Computed values

orthorhombic tridymite (SiO2) (space group C2221) was studied in PBE, where its cell parameter a equals 5.034 Å, its lattice parameter b equals 8.902 Å, its c equals 8.417 Å, its crystallographic density D_x equals 2.116 g/cm^3, its mean nearest-neighbour distance equals 1.631 Å and its shortest O–neighbor distance in the first coordination shell equals 1.625 Å. Experimentally, it has a = 5.034, b = 8.755, c = 8.212 Å (diffraction, on the paper's own axes) and a density of 2.26 g/cm³ (α-tridymite).

Within r2SCAN, Hf2WMoN4 (space group C2/m) (uniaxial [010] strain of +1.2%) is found to have a cell parameter a of 12.64 Å, a lattice parameter b of 2.977 Å, a c of 5.079 Å, a crystallographic density D_x of 13.14 g/cm^3, a mean nearest-neighbour distance of 2.220 Å and a shortest N–neighbor distance in the first coordination shell of 2.208 Å.

Within PBE, LuGaYN3 (space group Imm2) (pressurized to 3 GPa) is found to have a cell parameter a of 3.279 Å, a lattice parameter b of 4.761 Å, a c of 9.700 Å, a crystallographic density D_x of 8.237 g/cm^3, a mean nearest-neighbour distance of 2.255 Å and a shortest Y–neighbor distance in the first coordination shell of 2.313 Å.

Within PBE+D3(BJ), CdZnH2F2 (space group Cmmm) is found to have a cell parameter a of 6.015 Å, a lattice parameter b of 7.365 Å, a c of 3.220 Å, a crystallographic density D_x of 5.071 g/cm^3 and a mean nearest-neighbour distance of 1.902 Å.

Within PBEsol, TiMoN2 (space group R-3m) is found to have a cell parameter a of 2.979 Å, a c of 14.93 Å, a crystallographic density D_x of 7.461 g/cm^3 and a mean nearest-neighbour distance of 2.103 Å.

SnBr4 (space group P2_1/c) was studied in r2SCAN+D3(BJ), where its cell parameter a equals 10.29 Å, its lattice parameter b equals 6.943 Å, its c equals 10.40 Å, its crystallographic density D_x equals 4.005 g/cm^3, its mean nearest-neighbour distance equals 2.455 Å and its conventional unit-cell parameter β equals 102.0 °. In the lab, it shows a = 10.59, b = 7.1, c = 10.66 Å (diffraction, on the paper's own axes) and a density of 3.7 g/cm³ (298 K).

Cd4SSeTe2 (space group P3m1) was studied in r2SCAN, where its cell parameter a equals 4.447 Å, its c equals 14.51 Å, its crystallographic density D_x equals 5.450 g/cm^3, its mean nearest-neighbour distance equals 2.679 Å, its shortest Se–neighbor distance in the first coordination shell equals 2.658 Å and its largest Se–ligand distance in the first coordination shell equals 2.691 Å.

TaWSSe3 (space group P3m1) was studied in rVV10, where its cell parameter a equals 3.395 Å, its c equals 12.80 Å, its crystallographic density D_x equals 8.241 g/cm^3, its mean nearest-neighbour distance equals 2.561 Å, its shortest Ta–neighbor distance in the first coordination shell equals 2.609 Å and its largest Ta–ligand distance in the first coordination shell equals 2.614 Å.

Within PBE+D3(BJ), W2SSe3 (space group P-3m1) (20% unlike-species pairs, P-3m1 ordering) is found to have a cell parameter a of 3.247 Å, a c of 25.26 Å, a crystallographic density D_x of 9.165 g/cm^3 and a mean nearest-neighbour distance of 2.495 Å.

Within rev-vdW-DF2, a two-dimensional crystal of GeSb2Se4 is found to have a cell parameter a of 3.988 Å, a mean nearest-neighbour distance of 2.784 Å, a z_max − z_min of the atomic positions of 10.53 Å, a shortest Ge–neighbor distance in the first coordination shell of 2.638 Å and a largest Ge–ligand distance in the first coordination shell of 2.638 Å.

Al3BP2As2 (space group Pmm2) was studied in PBE, where its cell parameter a equals 3.765 Å, its lattice parameter b equals 3.788 Å, its c equals 11.04 Å, its crystallographic density D_x equals 3.202 g/cm^3 and its mean nearest-neighbour distance equals 2.306 Å.

Sr2ZrHfO6 (space group I4/m) was studied in PBEsol, where its cell parameter a equals 5.730 Å, its c equals 8.302 Å, its crystallographic density D_x equals 6.592 g/cm^3 and its mean nearest-neighbour distance equals 2.180 Å.

Within PBEsol, TaNbSe5 (space group I4mm) is found to have a cell parameter a of 6.766 Å, a c of 11.89 Å, a crystallographic density D_x of 4.079 g/cm^3, a mean nearest-neighbour distance of 2.426 Å, a shortest Nb–neighbor distance in the first coordination shell of 2.392 Å and a largest Nb–ligand distance in the first coordination shell of 2.467 Å.

Within PBE, MgO (space group Fm-3m) is found to have a cell parameter a of 4.247 Å, a crystallographic density D_x of 3.495 g/cm^3, a mean nearest-neighbour distance of 2.123 Å, a shortest O–neighbor distance in the first coordination shell of 2.123 Å and a largest O–ligand distance in the first coordination shell of 2.123 Å. In the lab, it shows a = 4.2 Å (rock salt, powder XRD) and a density of 3.6 g/cm³ (periclase, specific gravity).

HfTiO4 (space group C2/m) was studied in PBE, where its cell parameter a equals 10.99 Å, its lattice parameter b equals 3.958 Å, its c equals 7.723 Å, its crystallographic density D_x equals 6.128 g/cm^3, its mean nearest-neighbour distance equals 1.953 Å and its conventional unit-cell parameter β equals 110.4 °. When HfTiO4 (Pbcn) is measured, the density is 7.21 g/cm³.

Within PBEsol, Mg3Ag2Te4 (space group P-43m) is found to have a cell parameter a of 6.479 Å, a crystallographic density D_x of 4.879 g/cm^3 and a mean nearest-neighbour distance of 2.792 Å.